Calculations on Fe3Mn2Ge3 (Cmcm) with r2SCAN yield a V/N of 13 Å3/atom.

With r2SCAN, we obtain for Y4C7 (P21/c) a V/N of 14 Å3/atom.

Calculations on sodium magnesium hydride (NaMgH3) (P63/mmc) with r²SCAN+rVV10 yield a V/N of 12 Å3/atom. In the lab, NaMgH3 (Pnma) shows a volume of 11.38 Å³/atom (diffraction).

Calculations on GaNi2Ge3 (R3m) with r2SCAN yield a V/N of 15 Å3/atom.

With r2SCAN, we obtain for ThBaS3 (Cmcm) a V/N of 29 Å3/atom.

Calculations on ThOs2P2 (P3221) with r2SCAN yield a V/N of 18 Å3/atom.

With r²SCAN+U, we obtain for Ni7CdAg23BaF48 (P-1) a V/N of 14 Å3/atom.

Calculations on MoTeO6 (R-3) with r²SCAN+U yield a V/N of 12 Å3/atom.

Calculations on AuPt3 (P-3m1) with r2SCAN yield a V/N of 16 Å3/atom.

Calculations on Mg16Ca7LiF48 (P1) with r2SCAN yield a V/N of 13 Å3/atom.

Calculations on CsTa2Se4 (Pmm2) with r2SCAN yield a V/N of 28 Å3/atom.

With r2SCAN, we obtain for AlY16Si11 (P-4) a V/N of 24 Å3/atom.

With r2SCAN, we obtain for Ga7Ag6O14 (R-3) a V/N of 12 Å3/atom.

With r²SCAN+rVV10, we obtain for Ac3Ge2C12 (P-3m1) a V/N of 15 Å3/atom.

With r²SCAN+rVV10, we obtain for CsAu (Pm-3m) a V/N of 37 Å3/atom. When it is measured, the volume is 38.71 Å³/atom (diffraction).

Calculations on Hf19C11P5S4 (P3m1) with r2SCAN yield a V/N of 15 Å3/atom.